Computed values

(001) B20 manganese silicide surface (P2₁3, No. 198), 9.0 Å film
functional: PBE
work function: 4.3 eV

tetragonal NaMgAs (P4/nmm, No. 129)
functional: PET-OMAD-S (machine-learned potential)
mean atomic volume: 23 Å3/atom
observed: volume = 23.26 Å³/atom (diffraction)

tr6-calcium disilicide, Cᵢ×, 24-atom cell
functional: r2SCAN
largest atomic shift in the host crystal: 0.643 angstrom

MnPdSi (P-62m)
functional: MACE-MPA-0 (machine-learned potential)
mean atomic volume: 14 Å3/atom

Mg2CdZn2S5 (R3m)
functional: PBEsol
formation energy: -1.0 eV atom⁻¹

orthorhombic LaPd₂Pt₃ (Cmmm, No. 65)
functional: PET-OMat-S (machine-learned potential)
incompressibility: 150 GPa

rhombohedral antimony(III) sulfide (R-3m, No. 166), two-dimensional crystal, 1 layer
functional: PBE+D3(BJ)
E_vac − E_VBM: 5.8 eV

rhombohedral calcium zirconium sulfide (R32, No. 155)
functional: PET-MAD-S 1.6+D3(BJ) (machine-learned potential)
incompressibility: 72 GPa

manganese monoxide, thin film exposing the (001) face, about 11 Å thick, with Cu for the outermost Mn
functional: PBE
remark: doubtful
maximum local spin moment: 4.177 μ_B

3R-Nb₂CS₂, P_S, 1 in 14
functional: rev-vdW-DF2
energy of substitution: 1.6 eV

(100) orthorhombic MgAl₂ surface (Cmcm, No. 63), 6.2 Å film
functional: LDA
remark: doubtful
density of states within about 0.2 eV of the Fermi energy: 0.535 states/eV per atom

monoclinic ordered Sn₀.₅Ge₀.₅Bi₂Te₄ (C2/m, No. 12), two-dimensional crystal, 1 layer
functional: vdW-DF-C09
remark: doubtful: it includes the strain energy of another functional's geometry
formation energy: -0.2 eV atom⁻¹